DFT results

crystal; space group; case; method; remark; result; measured
In5GaSb6; Pmm2; lead substituting for indium (Pb(In)) (site 1 of 3), 1 in every 20 substituted; DFT (r2SCAN); doubtful; ΔE_sub 0.87 eV; -
SrCaMgAsSb; Cmc21; -; DFT (r2SCAN); -; atomic volume 29.6 Å³/atom; -
Ba2Sc2Sb2P; I4/mmm; -; r2SCAN+SOC; -; calculated band gap Eg 0.00 eV; -
Mn2FeCo; Pmm2; chromium substituting for iron (Cr(Fe)), 1 in every 8 substituted; DFT (PBEsol); -; DOS within ~0.4 eV of EF 1.211 states/eV per atom; -
(11-20)-oriented CuGeAsSe surface; R3m; 3.9 Å thick; r2SCAN+SOC; -; conduction band minimum below the vacuum level 4.21 eV; -
LaYAuSi3; Fmmm; neutral yttrium vacancy (V(Y)), 24-atom simulation cell, with respect to the elemental phases; DFT (r2SCAN); -; formation energy E_f 3.81 eV; -
Fe13Si2; C2/m; (100) surface, 11.3 Å film; DFT (r2SCAN); -; "DOS within ~0.2 eV of EF 0.623 states/eV per atom; spin polarization P close to the Fermi level -30.84 %; largest on-site spin moment 2.943 Bohr magnetons"; -
Y3CoAlS7; P63; neutral Al-on-Y antisite, 24-atom cell; PBEsol+DMFT; -; "largest local d moment surviving at long times in the paramagnet 1.505 Bohr magnetons; largest instantaneous d-electron local moment 1.749 Bohr magnetons"; -
M-type GdTaO4; C2/c; K substituting for Ta, 1 in 8; DFT (PBEsol); -; "a-axis length 7.125 Å; cell length b 11.13 Å; c-axis length 5.051 Å; average distance from the dopant site to its 4 nearest neighbors 2.447 Å; change in cell volume per atom 1.887 %"; -
WRh; P4/mmm; (101) surface, 8.9 Å film; DFT (r2SCAN); -; electron work function 5.08 eV; -
(110)-oriented FeAuSb4 surface; P2/m; 9.4 Å thick; DFT (PBEsol); -; surface formation energy 0.66 J/m²; -
(100)-oriented Ba2CuN2 surface; I4/mmm; 4.0 Å thick; DFT (r2SCAN); -; electron work function 1.49 eV; -
SrMg2O3; Immm; -; r2SCAN+D3(BJ)-ATM; -; atomic volume 12.1 Å³/atom; -
In2GaPSb2; I-4m2; -; hybrid DFT (HSE06); doubtful: it includes the strain energy of another functional's geometry; formation enthalpy -0.23 eV per atom; -
Y4BiTe3; Cmmm; neutral antisite tellurium on the bismuth sublattice (Te(Bi)), 32 atoms per supercell; rMS-RPBEl; -; DOS within ~0.4 eV of EF 0.537 states/eV per atom; -
chalcopyrite silver indium sulfide; I-42d; -; hybrid DFT (HSE06); -; "calculated max. energy gap near EF 1.503 eV; calculated energy gap between occupied and unoccupied states 1.503 eV"; band gap 1.87 eV (300 K)